- Hg5SSeTe3 (R3m, #160), -2% uniaxial strain along [0001]: r2SCAN a-axis lattice constant 4.536 angstrom, cell length c 54.08 angstrom, theoretical density 7.739 g/cm³, average distance from each atom to its closest neighbor 2.704 angstrom, shortest S–neighbor distance in the first coordination shell 2.550 angstrom, longest S bond length in the first coordination shell 2.690 angstrom
- HfNbPtS6 (P3m1): r2SCAN+rVV10 a-axis lattice constant 3.520 angstrom, cell length c 17.06 angstrom, theoretical density 5.978 g/cm³, average distance from each atom to its closest neighbor 2.469 angstrom
- tetragonal silicon disulfide, -1.6% biaxial strain in the (001) plane: r2SCAN a-axis lattice constant 5.456 angstrom, cell length c 8.846 angstrom, theoretical density 2.326 g/cm³, average distance from each atom to its closest neighbor 2.135 angstrom, shortest S–neighbor distance in the first coordination shell 2.135 angstrom, longest S bond length in the first coordination shell 2.135 angstrom [measured: unstrained SiS2 (I-42d): a = 5.42, c = 8.718 Å (X-ray diffraction); unstrained SiS2 (Ibam): density = 2020 kg/m³ (298 K)]
- LiTaRuSi (F-43m): r2SCAN a-axis lattice constant 6.014 angstrom, theoretical density 9.680 g/cm³, average distance from each atom to its closest neighbor 2.604 angstrom
- Mg5VO6 (C2/m, #12): r2SCAN a-axis lattice constant 5.176 angstrom, lattice parameter b 8.968 angstrom, cell length c 5.174 angstrom, theoretical density 3.937 g/cm³, average distance from each atom to its closest neighbor 2.091 angstrom, cell angle beta (conventional cell) 109.5 deg
- BaSrPb4Te6 (C2/m, #12), -1.2% uniaxial strain along [010]: r2SCAN a-axis lattice constant 8.187 angstrom, lattice parameter b 13.98 angstrom, cell length c 8.170 angstrom, theoretical density 6.834 g/cm³, average distance from each atom to its closest neighbor 3.247 angstrom, shortest Pb–neighbor distance in the first coordination shell 3.205 angstrom
- In2SnS (I-42d, #122), -1.5% biaxial strain in the (001) plane: r2SCAN a-axis lattice constant 6.141 angstrom, cell length c 13.00 angstrom, theoretical density 5.155 g/cm³, average distance from each atom to its closest neighbor 2.684 angstrom, shortest S–neighbor distance in the first coordination shell 2.655 angstrom, longest S bond length in the first coordination shell 2.655 angstrom
- Na2ScSbS4 (P2/m, #10): r2SCAN a-axis lattice constant 6.762 angstrom, lattice parameter b 3.856 angstrom, cell length c 6.949 angstrom, theoretical density 3.296 g/cm³, average distance from each atom to its closest neighbor 2.701 angstrom, cell angle beta (conventional cell) 108.5 deg